{"compound": "monoclinic InSeCl (indium selenide chloride)", "space_group": "Cm, No. 8", "method": "HSE06 with spin-orbit coupling", "excess of the least direct gap over the band gap with spin-orbit coupling in HSE06 [eV]": 0.05, "valley splitting of the valence edge in HSE06 [meV]": 46}
{"compound": "tetragonal P2Pd2Sr", "space_group": "I4/mmm, No. 139", "method": "DFT (r2SCAN)", "energy of formation [eV per atom]": -0.9}
{"compound": "LiVN2", "space_group": "I-42d", "method": "evGW0", "computed band gap [eV]": 2.4}
{"compound": "ZrRhBi", "space_group": "F-43m", "method": "DFT (r2SCAN)", "density [g/cm³]": 10.18, "energy above competing phases [meV/atom]": -235, "cohesive energy [eV/atom]": 5.31}
{"compound": "orthorhombic LuAsO4 (lutetium arsenate)", "space_group": "Cmcm, No. 63", "method": "DFT (PBE)", "energy of formation [eV per atom]": -2.2}
{"compound": "R-Nb2O5", "space_group": "C2/m", "method": "DFT (r2SCAN)", "density [g/cm³]": 4.50, "energy above competing phases [meV/atom]": 8, "cohesive energy [eV/atom]": 6.75, "expt.": "Nb2O5 (phase not stated): density = 4.5 g/cm³, cohesive energy = 6.79 eV per atom"}
{"compound": "orthorhombic O4PbSr3", "space_group": "Fmm2, No. 42", "method": "r²SCAN, averaged at 300 K", "mean hole mass [mₑ]": 0.47}
{"compound": "LuAgPo2", "space_group": "P3m1", "method": "hybrid DFT (HSE06)", "computed band gap [eV]": 1.1}
{"compound": "orthorhombic CsTe6Zr2", "space_group": "Immm, No. 71", "system": "wavelength: 633, thickness: 10", "method": "r²SCAN, from the optical spectrum", "plasma energy of the free electrons [eV]": 4.08}
{"compound": "CsGeI2Br", "space_group": "Pm", "method": "r²SCAN+rVV10", "density [g/cm³]": 4.54, "energy above competing phases [meV/atom]": 5, "cohesive energy [eV/atom]": 2.88}
{"compound": "NaHSe", "space_group": "Pmn21", "method": "hybrid DFT (HSE06)", "computed band gap [eV]": 3.5}
{"compound": "orthorhombic S2SeTl2", "space_group": "Imm2, No. 44", "method": "DFT (r2SCAN)", "net moment [μB per atom]": 0.0}
{"compound": "Y2Mg2Zn", "space_group": "I4/mmm", "method": "DFT (r2SCAN)", "width of the hyperbolic range of photon energy [eV]": 0.00, "lightness L*": 85, "least plasma energy over polarisations [eV]": 3.10}
{"compound": "tetragonal BrITl2", "space_group": "P4/mmm, No. 123", "method": "r²SCAN+rVV10", "energy of formation [eV per atom]": -0.8}
{"compound": "alamosite (lead metasilicate)", "method": "DFT (r2SCAN)", "volume [Å³ per atom]": 15, "expt.": "volume = 14.79 Å³/atom (diffraction)"}
{"compound": "alpha-hafnium nitride iodide", "method": "r²SCAN+D4", "volume [Å³ per atom]": 24}
{"compound": "CsCl-type AlPd", "method": "DFT (PBEsol)", "rise of the phonon-limited resistivity with temperature at 300 K [% per K]": 0.35}
{"compound": "Ac2Br3ClF2", "space_group": "P3m1", "method": "r²SCAN+rVV10", "net moment [μB per atom]": 0.0}
{"compound": "tetragonal Br2CsF", "space_group": "P4/mmm, No. 123", "method": "rev-vdW-DF2", "density [g/cm³]": 3.95, "energy above competing phases [meV/atom]": 2}
{"compound": "cubic Cs2F6LiTb", "space_group": "Fm-3m, No. 225", "method": "DFT (r2SCAN)", "density [g/cm³]": 5.30}
{"compound": "monoclinic Hg2MoO4·H2O", "space_group": "P2_1, No. 4", "method": "DFT (r2SCAN)", "energy of formation [eV per atom]": -1.2}
{"compound": "orthorhombic Br2ITl3", "space_group": "Cmcm, No. 63", "method": "r²SCAN+rVV10", "density [g/cm³]": 7.18, "energy above competing phases [meV/atom]": 18, "cohesive energy [eV/atom]": 2.77}
{"compound": "tetragonal Y2O2Se (yttrium oxyselenide)", "space_group": "I4/mmm, No. 139", "method": "PBE0", "band gap by PBE0 [eV]": 3.66}
{"compound": "orthorhombic KP2S6Sb", "space_group": "P2_12_12_1, No. 19", "method": "r²SCAN+rVV10", "remark": "without LO-TO splitting", "top optical phonon [cm⁻¹]": 668}